Measurements on CdSe (P63mc) find a volume of 28.05 Å³/atom (diffraction). At the Stillinger-Weber (force field) level, tetragonal cadmium(II) selenide (P42/mnm) shows a mean atomic volume of 30.1 Å³ per atom.

At the TM level, cubic Ir2CdGa (Fm-3m) shows a ΔE_f of -0.07 eV per atom.